MgZnO2 in R3m; DFT (PBE); lowest optical-branch frequency at the BZ center (negative for an imaginary mode) 120.5 cm⁻¹; orientationally averaged electronic relative permittivity εr,∞ 3.829; static refractive index n(0) averaged over directions 1.957
marshite (copper monoiodide); DFT (LDA); E_form -0.3 eV per atom [expt.: formation enthalpy -67.8 kJ/mol, or -0.351 eV/atom (298.15 K)]
Al1 Mg10 Tl1 in C2; PET-MAD-S 1.6 (machine-learned potential); Voigt–Reuss–Hill shear modulus 19.19 GPa; modulus of elasticity (Hill average) 49.60 GPa; Poisson's ratio from the Hill-averaged bulk and shear moduli 0.293; longitudinal sound velocity vl (polycrystalline) 4.693 km s⁻¹; vt (polycrystal) 2.541 km s⁻¹; Debye characteristic temperature from elastic data 300.9 K
fcc copper; DFT (r2SCAN); DOS within ~0.2 eV of EF 0.285 states/eV per atom; average electron speed at the Fermi level 11.42 10⁵ m/s; Voigt–Reuss–Hill shear modulus 57.65 GPa; modulus of elasticity (Hill average) 154.8 GPa; elastic constant C11 201.9 GPa; elastic constant C12 144.6 GPa [expt.: shear modulus 46 GPa (fcc), Young's modulus 125 GPa (fcc, 298 K), C11 168.4 GPa (single crystal, 300 K), C12 121 GPa (fcc, single crystal)]
protactinium(V) oxybromide (PaOBr₃) in C2/m; rVV10 (remark: doubtful); directionally averaged hole effective mass (harmonic mean) 2.090 mₑ
SnWO5 in I4mm; CHGNet 0.3.0 (machine-learned potential) (remark: without LO-TO splitting); highest phonon wavenumber at q = 0 (without LO–TO splitting) 930 cm⁻¹
Ga2 Se1 Te1 in R3m, +2.25% strain applied along the [11̄00] axis; PBE+D3(BJ) (remark: without LO-TO splitting); highest phonon wavenumber at q = 0 (without LO–TO splitting) 283 cm⁻¹
Bi2ScIn3Sb2Te12, sheet; HSEsol (remark: doubtful); ionisation energy 5.5 eV
fcc nickel; DFT (r2SCAN); net spin moment 0.7 μB per atom [expt.: saturation moment per atom 0.606 μB (fcc, 0 K)]
Al2 As1 Ga2 N3 in Cm, (010) plane strained biaxially by +3%; DFT (LDA); DOS within ~0.2 eV of EF 0.091 states/eV per atom; strain energy Es 17.23 meV per atom; avg. in-plane stress (+ = tension) 6.731 GPa
S1 Se1 W1, two-dimensional structure, +4% uniaxial strain along the shortest lattice vector, other dimensions fixed; DFT (r2SCAN); ionisation energy 5.5 eV
cubic BaZrO3 in Pm-3m; GW (G₀W₀@PBEsol); theoretical bandgap energy 4.7 eV [expt.: band gap 5.3 eV (cubic perovskite)]